First-principles data

compound	symmetry	system	theory	remark	calculated E_gap [eV]	observed
B₂NP	P3m1	+2% uniaxial strain along [0001]	GFN1-xTB (tight binding)	-	1.1	-
HfZr3O8	P-4m2	+0.8% uniaxial strain along [110]	HSE06@PBE	-	6.1	-
PtSSe	P3̄m1	-	LDA	-	0.0	-
Ru2Si3	Pbcn	+1.8% shear strain between [001] and [100]	GGA-PBEsol	-	0.5	unstrained Ru2Si3 (orthorhombic, Pbcn): band gap = 1.04 eV (single crystal)
MnPS3	C2/m	-	r2SCAN+rVV10	-	1.7	optical gap = 2.94 eV (with localised transitions between d levels at lower energies, at 5 K)
Au₂Na₂TeSe	P4mm	-	PBEsol0	doubtful: the k-mesh, or the interpolation on it, may be too coarse	0.7	-
ZnGaInO₄	R3m	-	WC	-	1.1	ZnGaInO4 (R-3m): band gap = 3.27 eV (powder, optical gap)
ScBP2	P-3m1	+0.75% uniaxial strain along [0001]	PBE+D3(BJ)	-	0.0	-
ordered Ta₀.₂₅Nb₀.₇₅P	C2	-	RPBE	-	0.0	-
rutile HfO₂	-	-	WC	-	3.9	HfO2 (amorphous): band gap = 5.7 eV (electron energy loss spectroscopy)
ordered Ga₀.₅Al₁.₅S₃	Cm	-	LDA	-	1.6	-
AlBN₂	P3m1	-	GW (G₀W₀@PBE)	-	5.6	-
MoWS₃Se	P3m1	-4.5% uniaxial strain along [0001]	GW (G₀W₀@PBE)	-	0.9	-
B32 InNa	-	-	GGA-PBEsol	-	0.0	-
SnZnSb₂	I4̄2d	-	LDA	-	0.0	band gap = 0.4 eV
Sn₂SSe₂Te	P3m1	-	PBE+D3(BJ)	-	0.0	-
ordered W₀.₇₅Mo₀.₂₅Te₂	P6̄m2	-	rev-vdW-DF2	-	0.8	-
rutile SnO2	P42/mnm	+0.75% uniaxial strain along [001]	GGA-PBE	-	0.6	SnO2 (P42/mnm): band gap = 3.5 eV (n-type electrode)
In2TeSe	-	sheet	PBE0@PBE	-	2.4	-
ordered AlP₀.₇₅As₀.₂₅	Pm	+1.5% biaxial strain in the (100) plane	GLLB-SC	-	2.5	-
Sn3SiO8	P2/m	-	HSE06@PBE	-	3.2	-
Ni₃CoSi₂	P2₁/m	+3.6% biaxial strain in the (001) plane	LDA	-	0.0	-
ordered AlAs₀.₅Sb₀.₅	R3m	-1.5% biaxial strain in the (0001) plane	PBEsol0	-	1.8	-
Fe2Cu2InAl	P-6m2	at 5 GPa	WC	-	0.0	-
MoW₂O₉	Cmmm	+3.6% biaxial strain in the (001) plane	HSE06@PBE	-	1.8	-
Sc₃GaIn₄N₈	P3m1	on the lattice of In4GaAl3N8	r²SCAN	-	1.4	-
TaPb₂ScO₆	Pmm2	-	r2SCANh	-	3.7	-
ZrSnS3Se	P3m1	at 4.5 GPa	GW (G₀W₀@PBE)	-	0.8	-
Y₃CF₅	P6̄2m	-	HSE06@PBE	-	2.2	-
GeSi₂N₄	Pm	-	mBJ	-	5.1	-
WSTe	P-6m2	at 6 GPa	PBE0	-	1.1	-
Mo2SeTe3	P3m1	-	GGA-PBEsol	-	0.6	-